| compound | space group | system | method | volume [Å³ per atom] | observed |
|---|---|---|---|---|---|
| tetragonal LuNbO<sub>2</sub>Se<sub>2</sub> | P-4m2 | at 2 GPa | MACE-MPA-0 (machine-learned potential) | 19.9 | - |
| tetragonal CuS (copper(II) sulfide) | P4<sub>2</sub>/mmc | - | PET-OMAD-S (machine-learned potential) | 17.2 | CuS (P63/mmc): volume = 17.01 Å³/atom (diffraction) |
| tetragonal BiYO<sub>2</sub>Te | I4mm | +2.4% uniaxial strain along [100] | PBE+D3(BJ) | 19.6 | - |
| LiScS2 | R-3m | -2% biaxial strain in the (0001) plane | GGA-PBEsol | 16.8 | - |
| monoclinic HfZrSi<sub>2</sub>O<sub>8</sub> | Pm | - | GGA-PBEsol | 16.9 | - |
| monoclinic Ni<sub>8</sub>GeSi<sub>7</sub> | Cm | - | GGA-PBEsol | 12.0 | - |
| B1 potassium iodide | - | - | PET-MAD-S 1.6+D3(BJ) (machine-learned potential) | 42.8 | volume = 43.78 Å³/atom (diffraction) |
| Cu2FeSnS4 | Fmm2 | - | MACE-MPA-0 (machine-learned potential) | 20.1 | Cu2FeSnS4 (P-42m): volume = 19.84 Å³/atom (diffraction) |
| LiNbO3-type manganese metastannate | - | at 2.5 GPa | MACE-MPA-0 (machine-learned potential) | 12.2 | MnSnO3 (R-3) at ambient pressure: volume = 12.02 Å³/atom (diffraction) |
| monoclinic IrTe<sub>2</sub> (iridium ditelluride) | C2/m | -1% biaxial strain in the (001) plane | r²SCAN | 24.0 | unstrained IrTe2 (C2): volume = 23.77 Å³/atom (100 K, diffraction) |
| face-centered cubic copper | - | - | TPSS | 11.5 | volume = 11.83 Å³/atom (diffraction) |
| trigonal Ga<sub>3</sub>Al<sub>2</sub>InN<sub>3</sub>P<sub>3</sub> | P31m | +3% biaxial strain in the (11-20) plane | GGA-PBE | 17.0 | - |
| monoclinic IrPt<sub>2</sub>NiSi<sub>4</sub> | Pm | -1.5% biaxial strain in the (100) plane | GGA-PBEsol | 13.8 | - |
| hexagonal EuVSi<sub>3</sub> | P6<sub>3</sub>/mmc | - | PBE+U | 17.8 | - |
| AlB2P3 | Cmcm | at 2 GPa | rev-vdW-DF2 | 16.3 | - |
| orthorhombic HfSi<sub>2</sub>O<sub>6</sub> | C222 | - | GGA-PBE | 17.2 | - |